crystal	space group	system	functional	calculated minimum direct band gap [eV]	measured
chalcopyrite magnesium silicon nitride	I-42d	+3% uniaxial strain along [110]	PBE	3.708	MgSiN2 (Pna21): smallest direct gap = 6.35 eV (film, optical transmittance)